Computed values

- Cu2Se (Pca21): r²SCAN+rVV10 cell volume per atom 16.3 Å3/atom; vs expt.: Cu2Se (F-43m): volume 16.60 Å³/atom (diffraction)
- ReB2-type WB2: G0W0 from r²SCAN excited-electron lifetime at 2 eV from one-shot GW 13.5 fs, G0W0 electron inelastic mean free path at 2 eV 10.5 nm, G0W0 electron inelastic mean free path at 5 eV 1.9 nm, G0W0 hole lifetime at 2 eV 11.8 fs, G0W0 hole inelastic mean free path at 2 eV 5.7 nm
- ZrCuBi (P4/nmm): rev-vdW-DF2 D_calc 9.31 g/cm³, energy relative to competing phases 234 meV per atom, electronic DOS g(E_F) 0.57 per eV per atom
- Po2Te3 (P3m1): r²SCAN+rVV10 D_calc 7.52 g/cm³, cohesive energy 2.50 eV per atom
- P2S3 (P2/c): r²SCAN+rVV10 theoretical bandgap energy 2.15 eV
- Ti3O4F (Cmcm), (111) slab: PBEsol E_vac − E_F 4.14 eV
- Cs2Ag3 (Immm): PBEsol cell volume per atom 32.0 Å3/atom
- CuBe2CoO4 (R-3m), temperature: 300: Boltzmann equation in r²SCAN+U mean phonon thermal conductivity κ_ph at 300 K calculated using r2SCAN with a Hubbard U correction 123.4 W m⁻¹ K⁻¹, minimum over directions of the lattice thermal conductivity κ_l at 300 K from Boltzmann transport using r2SCAN with a Hubbard U correction 65.69 W m⁻¹ K⁻¹, κ_lat anisotropy ratio (max/min) at 300 K from BTE calculations using r2SCAN with a Hubbard U correction 2.32, r2SCAN+U BTE mode-averaged phonon linewidth normalized by frequency at 300 K 0.46 %, wave-like tunneling fraction of the lattice thermal conductivity at 300 K from the Boltzmann transport equation with r2SCAN+U 0.74 %